DFT results

PET-MAD-S 1.6 (machine-learned potential) run on Mg10TlIn [C2] (remark: without LO-TO splitting) finished: highest-frequency Γ mode without LO–TO splitting = 255 1/cm
DFT (r2SCAN) run on TlGaSSe, ultrathin sheet (remark: doubtful) finished: ionization energy = 5.12 eV
DFT-PBEsol run on ZrNbCN [P4/mmm, No. 123] (remark: without LO-TO splitting) finished: highest-frequency Γ mode without LO–TO splitting = 607 1/cm
CHGNet 0.3.0 (machine-learned potential) run on SiGe [P-6m2, No. 187], under biaxial strain of +2.4% in the (10-10) plane finished: V/N = 22.6 Å³ per atom
DFT-PBE run on TiIr3Al8 [Cmmm, No. 65] finished: near-Fermi-level density of states (DOS, window half-width ≈ 0.4 eV) = 0.374 states/eV per atom
rigid-ion Morse (force field) run on BaSrTi2O6 [Fm-3m, No. 225], uniaxial ε_[111] = -4.5%, ε⊥ = 0 finished: ΔE vs. the undeformed cell = 28.62 meV atom⁻¹, uniaxial stress (+ tensile, − compressive) = -16.99 GPa
DFT-PBEsol run on SnGe3 [P-6m2, No. 187] finished: lattice constant a = 4.161 angstrom, unit-cell parameter c = 13.68 angstrom, density = 5.452 g cm⁻³, mean nearest-neighbour (NN) spacing = 2.493 angstrom
DFT-PBE run on CuMnO2 [C2/m], +1.8% shear strain between [001] and [010] (remark: not the ground state) finished: near-Fermi-level density of states (DOS, window half-width ≈ 0.2 eV) = 0.076 states/eV per atom, spin polarisation of the electronic states near the Fermi level = 99.46 %, largest atomic spin magnetic moment = 3.724 Bohr magnetons, ΔE vs. the undeformed cell = 0.267 meV atom⁻¹, shear stress σs = 0.389 GPa [experiment: unstrained CuMnO2 (C2/m): ordered moment 3.03 μB (for Mn, 4 K, neutron powder diffraction)]
PET-OMat-S (machine-learned potential) run on Cu2GaAlTe4 [I-4] finished: modulus of rigidity (Hill average) = 22.67 GPa, aggregate Young's modulus Y (VRH) = 58.86 GPa, elastic modulus C11 = 67.63 GPa, elastic modulus C12 = 39.18 GPa, elastic modulus C13 = 39.29 GPa, elastic modulus C33 = 67.52 GPa
DFT-PBEsol run on Ta2NS [Amm2, No. 38] (remark: doubtful: the result may have an error that comes from the set-up or the analysis) finished: mean first-shell distance at the N site = 2.185 angstrom
GFN1-xTB (tight binding) run on B2NAs [P-4m2, No. 115], (110)-plane biaxial strain: +1%, cell clamped out of plane finished: ΔE vs. the undeformed cell = 3.074 meV atom⁻¹, average in-plane stress (tensile positive) = 5.029 GPa
DFT (r2SCAN) run on GeSiO4 [P2, No. 3], -1.5% strain applied along the [001] axis (remark: doubtful) finished: hole conductivity effective mass (directional harmonic mean) = 4.520 m0